Formula  Space group  System  Functional  Remark  Result  observed
LaPd6As  #123  -  r²SCAN  -  DOS within ~0.2 eV of E_F 0.430 states/eV per atom; isotropic shear modulus μ (Hill approximation) 24.66 GPa; isotropic Young's modulus in the Voigt–Reuss–Hill (VRH) scheme 69.70 GPa; elastic stiffness constant C11 154.0 GPa; elastic stiffness constant C12 111.6 GPa; elastic stiffness constant C13 131.6 GPa  -
Sc2AlSe  #160  -  r²SCAN  -  formation energy from the elements -1.0 eV atom⁻¹  -
Cr2P2O7 (chromium(II) pyrophosphate)  #14  -  HSE06  -  largest single-site spin moment (m_max) 3.722 μ_B  -
WMo2Se4Te2  #156  -  r2SCAN+D3(BJ)  -  mean atomic volume 23 Å³/atom  -
AgHSe  Cc  -  r²SCAN  doubtful: it relaxed to a cell whose proportions differ from the given one's by over 8%  directionally averaged hole effective mass (harmonic mean) 0.288 m_0; median optical transition energy 4.916 eV  -
RbErS2  R-3m  -  PBEsol  -  net magnetic moment μ 0.8 Bohr magnetons per atom  -
Rb2GeClBr5  #107  +2.4% biaxial strain in the (001) plane, other dimensions held  r²SCAN  doubtful  directionally averaged hole effective mass (harmonic mean) 1.354 m_0  -
Co4Pd5  I4/mmm  -  EAM (force field)  -  mean atomic volume 13 Å³/atom  -
FePt3Zn2  #123  -  HSE12s  -  computed energy gap 0.0 eV  -
Cu4CdHgI8  #38  -  LDA  -  directionally averaged hole effective mass (harmonic mean) 0.426 m_0  -
Mg3Si2GeP6  #5  -  LAK  doubtful  effective mass of electrons 0.26 m_0  -
NaCd2InSe4  #121  -  MS0  -  formation energy from the elements -0.7 eV atom⁻¹  -
Al4ZrTi2O12  #148  -1.5% uniaxial strain along [11-20]  PET-OMat-S (machine-learned potential)  -  mean atomic volume 10 Å³/atom  -
MgHf4N5  #87  -  MS0  -  DOS within ~0.2 eV of E_F 0.199 states/eV per atom  -
Pd4Co5  I4/mmm  -  PET-OMat-S (machine-learned potential)  -  elastic stiffness constant C44 107.1 GPa; ν (Hill average) 0.289; v_L (polycrystal) 4.992 km/s; transverse elastic wave velocity in the polycrystal 2.719 km/s; Θ_D (elastic) 384.0 K  -
In3Ag2Co2Sb3  #156  at 2 GPa  r²SCAN  -  DOS within ~0.2 eV of E_F 0.485 states/eV per atom  -
CsV2S2O  #123  -  r²SCAN  -  computed energy gap 0.0 eV  -
V4Al23  #194  -  HSE12s  -  mean atomic volume 16 Å³/atom  -
In5N2Sb3  #44  -  PBEsol  -  mean atomic volume 23 Å³/atom  -
CuAu-ordered copper indium disulfide  -  -  rMS-RPBEl  -  mean atomic volume 22 Å³/atom  CuInS2 (I-42d): volume 21.22 Å³/atom (diffraction)
Hf3InC  #63  -  PBEsol  -  lowest Γ-point phonon frequency excluding acoustic modes (imaginary reported as negative) 84.33 cm^-1  -
ordered HfIn0.8Al0.2  #123  -  PBEsol+SOC  -  DOS within ~0.2 eV of E_F 0.729 states/eV per atom  -
TaMoRh8  #65  -  HSE06  -  DOS within ~0.2 eV of E_F 0.665 states/eV per atom  -
C5Br8F4N2O  #15  -  r²SCAN  -  computed smallest valence-to-conduction band gap at the same k-point 2.971 eV  -